| compound | space group | system | expt. | theory | remark | result |
|---|---|---|---|---|---|---|
| Sn₄S₇Te | R3m, no. 160 | ε_biax = +2% in the (0001) plane, all other strains zero | - | SevenNet-l3i5 (machine-learned potential) | - | strain energy E_s 4.193 meV/atom; direction-averaged in-plane stress σ_ip (positive for tension) 1.243 GPa |
| KNaMg2As2 | P4mm | - | - | DFT-PBEsol | doubtful | directional harmonic mean hole mass ⟨1/m_h*⟩⁻¹ 0.297 m_0 |
| Cs₂Pb₂Cl₃Br₃ | P4mm, no. 99 | under 0.5 GPa | - | DFT-PBEsol | - | volumetric strain -2.294 % |
| BaPbHfZrO₆ | Pmmm, no. 47 | - | - | DFT-PBEsol | - | D_calc 8.256 g/cm³; average nearest-neighbor distance ⟨d_NN⟩ 2.241 Å; lattice parameter a 4.150 Å; b-axis lattice constant 5.866 Å; c-axis length 5.867 Å; average nearest-neighbor distance at the 12-coordinate Pb site 2.935 Å |
| InSbTe3 | - | sheet, +1.5% biaxial strain in its plane | - | DFT-r2SCAN | - | electron work function 5.23 eV |
| Al₃PAs₂ | P3m1, no. 156 | - | - | B3LYP | - | computed lowest direct bandgap 3.301 eV |
| LiTaO3 | R-3c | +1% uniaxial strain along [0001] | - | CHGNet 0.3.0 (machine-learned potential) | - | strain energy E_s 0.533 meV/atom; applied uniaxial stress (σ > 0 for tension) 1.587 GPa |
| SnGe | P6₃mc, no. 186 | uniaxially strained by -0.8% along [112̄0] | - | PET-OMat-S (machine-learned potential) | without LO-TO splitting | ω_max(Γ) 221 cm⁻¹ |
| YInAlN3 | P3m1 | -1% biaxial strain in the (0001) plane | - | B3LYP | - | computed lowest direct bandgap 3.455 eV |
| Ti3WGe8 | Amm2 | - | - | SevenNet-0 (machine-learned potential) | doubtful: it relaxed to a cell whose proportions differ from the given one's by over 8% | cell volume per atom 16.3 Å3/atom |
| CsRbSnBr₆ | F4̄3m, no. 216 | - | - | r2SCAN+D3(BJ) | - | ΔH_f -1.62 eV/atom |
| 14H-silicon carbide | - | under biaxial strain of +3% in the (0001) plane | unstrained SiC (phase not stated): hole mass = 1 m_e | DFT-PBE | - | directional harmonic mean hole mass ⟨1/m_h*⟩⁻¹ 0.507 m_0; direction-averaged in-plane stress σ_ip (positive for tension) 15.22 GPa |
| Ga₃Al | I4/mmm, no. 139 | under 16 GPa | - | DFT-PBE | without LO-TO splitting | ω_max(Γ) 280 cm⁻¹ |
| GeSi2N4 | Cc | - | - | PBEsol+D3(BJ) | - | computed lowest direct bandgap 3.259 eV |
| Sr₂HfTiO₆ | I4/m, no. 87 | - | - | DFT (LDA) | - | cell volume per atom 12.3 Å3/atom |
| Ti₂TaNbO₈ | Pm, no. 6 | under biaxial strain of +1.6% in the (100) plane | - | PET-OMat-S (machine-learned potential) | - | cell volume per atom 11.7 Å3/atom |
| La₅Sn₃ | P6₃/mcm, no. 193 | under biaxial strain of +3% in the (101̄0) plane | - | DFT-PBE | - | near-Fermi-level density of states (DOS, window half-width ≈ 0.4 eV) 1.104 states/eV per atom |
| B2 LiPd | - | - | volume = 13.19 Å³/atom (diffraction) | SevenNet-l3i5 (machine-learned potential) | - | cell volume per atom 13.5 Å3/atom |
| Sc3Y3AlN7 | Cm | on the lattice of Sc3In3AlN7 | - | DFT-r2SCAN | - | average nearest-neighbor distance ⟨d_NN⟩ 2.179 Å; average nearest-neighbor distance at the 6-coordinate Y site 2.324 Å |
| LuSi₂NbO₈ | I4̄m2, no. 119 | - | - | DFT-PBEsol | - | lattice parameter a 6.592 Å; c-axis length 5.926 Å; D_calc 5.829 g/cm³; average nearest-neighbor distance ⟨d_NN⟩ 1.714 Å |
| Cs₄Au₆S₅ | P31m, no. 157 | under 1 GPa | - | DFT-PBEsol | - | directional harmonic mean hole mass ⟨1/m_h*⟩⁻¹ 2.353 m_0 |
| YScSi₂O₇ | C2, no. 5 | ε_biax = +3% in the (010) plane, all other strains zero | - | DFT-PBEsol | - | direction-averaged in-plane stress σ_ip (positive for tension) 10.04 GPa |
| TaTiN₂ | P6̄, no. 174 | - | - | PET-OMat-S (machine-learned potential) | - | ΔH_f -1.35 eV/atom |
| Ti2Mo2CN | Imm2 | +1.6% biaxial strain in the (100) plane | - | DFT-PBEsol | - | near-Fermi-level density of states (DOS, window half-width ≈ 0.2 eV) 0.735 states/eV per atom; strain energy E_s 9.325 meV/atom; direction-averaged in-plane stress σ_ip (positive for tension) 7.502 GPa |
| CaMnO₂ | I4₁/amd, no. 141 | - | - | DFT (LDA) | - | largest local spin magnetic moment μ_spin 4.671 Bohr magnetons |
| LaY₃O₆ | R3, no. 146 | ε_biax = -1.5% in the (0001) plane, all other strains zero | - | DFT-PBEsol | - | strain energy E_s 8.851 meV/atom; direction-averaged in-plane stress σ_ip (positive for tension) -6.205 GPa |
| HfZr₄NbN₆ | Cm, no. 8 | under biaxial strain of -3% in the (001) plane | - | DFT-r2SCAN | - | cell volume per atom 11.3 Å3/atom |
| SnPbF₈ | - | 2D sheet | - | DFT-r2SCAN | - | electron affinity 7.93 eV |
| marcasite iron disulfide | Pnnm, no. 58 | - | volume = 13.61 Å³/atom (diffraction) | SevenNet-0 (machine-learned potential) | - | cell volume per atom 13.6 Å3/atom |
| Ag₂CuAl | P2/m, no. 10 | - | - | DFT-r2SCAN | - | near-Fermi-level density of states (DOS, window half-width ≈ 0.4 eV) 0.241 states/eV per atom |
| Ga₃AlP₃As | R3m, no. 160 | under biaxial strain of +2% in the (0001) plane | - | PET-OMAD-S+D3(BJ) (machine-learned potential) | - | strain energy E_s 8.338 meV/atom; direction-averaged in-plane stress σ_ip (positive for tension) 3.244 GPa |
| Bi₃InSeTe₅ | Cm, no. 8 | - | - | DFT-r2SCAN | - | D_calc 7.030 g/cm³; average nearest-neighbor distance ⟨d_NN⟩ 2.973 Å; lattice parameter a 21.25 Å; b-axis lattice constant 4.341 Å; c-axis length 7.530 Å; cell angle beta (conventional cell) 97.24 deg |